## L10 VRh
DFT-r2SCAN results
atomic volume: 13.4 Å3/atom
experiment: volume 13.58 Å³/atom (diffraction)